First-principles data

## Y3In4Al2 in C2/m
DFT (r2SCAN) results
formation energy: -0.55 eV per atom

## orthorhombic ordered ZrSn0.5Si0.5O4 in No. 44
DFT (r2SCAN) results
electron effective mass: 0.57 electron masses

## monoclinic Sc6As3Sb2Bi in No. 12
DFT (r2SCAN) results
formation energy: -1.30 eV per atom

## monoclinic MnRh3As4 in No. 6
MS-PBEl results
remark: doubtful
formation energy: -0.49 eV per atom

## M-Nb2O5
DFT (r2SCAN) results
volume: 14.2 Å³ per atom
measured: volume = 14.29 Å³/atom (diffraction)

## InB3N4 in Imm2
r2SCAN+D3(BJ) results
remark: doubtful: the gap is so narrow that the bands may be inverted
hole mass (harmonic mean over directions): 0.556 m_e

## monoclinic NbBiO4 in No. 15
DFT-PBEsol results
formation energy: -2.17 eV per atom

## trigonal GaNiTlF6 in No. 149
DFT (r2SCAN) results
lattice constant a: 5.219 Å
lattice constant c: 6.057 Å
density: 5.192 g/cm³

## tetragonal SnZnPt2Ca in No. 129
r2SCAN-L results
formation energy: -0.71 eV per atom

## monoclinic AuCl3 in No. 14
r2SCAN+D3(BJ) results
volume: 25.9 Å³ per atom
measured: volume = 26.81 Å³/atom (diffraction)

## PdNb2S6, sheet
DFT-PBEsol results
work function: 5.66 eV

## hexagonal ordered YTe0.5S0.5 in No. 194
AM05 results
density of states within about 0.2 eV of the Fermi level: 0.285 states/eV per atom

## cubic Ir3Co in No. 221, (001) biaxial strain, ε_∥ = +2.4%, ε_⊥ = 0
DFT-PBEsol results
density of states within about 0.2 eV of the Fermi level: 1.538 states/eV per atom
mean Fermi velocity: 3.758 10⁵ m/s
energy relative to the unstrained cell: 36.21 meV/atom
mean in-plane stress, positive in tension: 17.27 GPa

## tetragonal AlLaSrO4 in No. 107
MACE-MPA-0 (machine-learned potential) results
volume: 12.9 Å³ per atom

## monoclinic PdFe3Te8 in No. 12
MACE-MPA-0 (machine-learned potential) results
formation energy: -0.16 eV per atom

## trigonal PoPBr in No. 156
PET-MAD-S 1.6+D3(BJ) (machine-learned potential) results
bulk modulus: 23 GPa

## tetragonal BiNa2CsSe4 in No. 121
DFT-PBEsol results
remark: without LO-TO splitting
highest zone-center phonon: 205 cm⁻¹

## orthorhombic PtPdRb2O4 in No. 38
DFT (r2SCAN) results
volume: 21.5 Å³ per atom

## tetragonal Sc4CPb2 in No. 139
hybrid DFT (HSE06) results
formation energy: -0.79 eV per atom

## cubic Li7Pt in No. 225, +1% equibiaxial strain in (001)
DFT (LDA) results
energy relative to the unstrained cell: 0.156 meV/atom
mean in-plane stress, positive in tension: 0.181 GPa

## tetragonal AlZn2NaSe4 in No. 121
DFT-PBEsol results
electron effective mass: 0.14 electron masses

## AlIn2Sb3 in Imm2, -2% uniaxial strain along [100]
DFT (r2SCAN) results
remark: doubtful
energy relative to the unstrained cell: 4.770 meV/atom

## HfZr2Ge2 in P3m1
DFT (r2SCAN) results
density of states within about 0.2 eV of the Fermi level: 0.570 states/eV per atom

## orthorhombic NbAlO4 in No. 18, -0.5% equibiaxial strain in (100)
DFT-PBEsol results
calculated smallest direct gap: 2.574 eV

## triclinic Au2VTa3 in No. 1
PET-MAD-S 1.6 (machine-learned potential) results
bulk modulus: 176 GPa

## triclinic ordered Sr0.5Ca0.5Sn0.5Ge0.5Se2 in No. 2
DFT-PBEsol results
remark: doubtful: it relaxed to a cell whose proportions differ from the given one's by over 8%
hole mass (harmonic mean over directions): 0.458 m_e
energy relative to the P2/m order: -13.85 meV/atom

## tetragonal MnTa2 in No. 139
PET-OMat-S (machine-learned potential) results
shear modulus (Hill average): 91.64 GPa
Young's modulus (Hill average): 240.9 GPa
elastic constant C11: 358.7 GPa
elastic constant C12: 137.8 GPa
elastic constant C13: 160.3 GPa
elastic constant C33: 311.6 GPa

## orthorhombic Al3Ni3Co2 in No. 38, under an applied pressure of 5 GPa
BEEF-vdW results
density of states within about 0.2 eV of the Fermi level: 0.668 states/eV per atom
spin polarisation near the Fermi level: -52.68 %
largest spin moment on one atom: 0.900 μB

## cubic Mo15Ta in No. 221, +1.5% equibiaxial strain in (001)
MS1 results
density of states within about 0.4 eV of the Fermi level: 0.578 states/eV per atom

## orthorhombic AuY3 in No. 63
DFT (r2SCAN) results
volume: 28.7 Å³ per atom

## RbMg4Sb3 in P4/mmm, +1% uniaxial strain along [001]
AM05 results
electron effective mass: 0.38 electron masses

## hexagonal Sn2Ti3Zr3Si in No. 189
r2SCAN+SOC results
density of states within about 0.2 eV of the Fermi level: 0.515 states/eV per atom